Sb$_2$S$_3$ [C2/m, #12], S vacancy, site 4i at 0.43 0 0.15, in the growth that favours it most
functional: r2SCAN+rVV10 with HSE06 band edges
remark: further charges may be stable
E$_f$(q = +2, E$_F$ = E$_{VBM}$): -1.07 eV
E$_f$(q = +1, E$_F$ = E$_{VBM}$): 0.09 eV
E$_f$(q = 0, E$_F$ = E$_{VBM}$): 1.25 eV
E$_f$(q = -1, E$_F$ = E$_{VBM}$): 2.60 eV
E$_f$(q = -2, E$_F$ = E$_{VBM}$): 3.70 eV

ZnAl$_2$O$_4$ spinel [Fd$\bar{3}$m, #227]
functional: r²SCAN
mean atomic volume: 9 Å3/atom
experiment: volume = 9.44 Å³/atom (diffraction)

AgMgGaSe$_3$ (silver magnesium gallium selenide) [Cm, #8], H interstitial
functional: r2SCAN+rVV10 with HSE06 band edges
(1+/1−) CTL above the VBM: 0.95 eV
(1+/1−) CTL below the CBM: 0.35 eV

Bi(HSeO$_3$)(SeO$_3$) [Cc, #9], Mg at the Bi position, in the growth that favours it most
functional: r2SCAN+rVV10 with HSE06 band edges
remark: further charges may be stable
E$_f$(q = +1, E$_F$ = E$_{VBM}$): 2.04 eV
E$_f$(q = 0, E$_F$ = E$_{VBM}$): 1.74 eV
E$_f$(q = -1, E$_F$ = E$_{VBM}$): 2.88 eV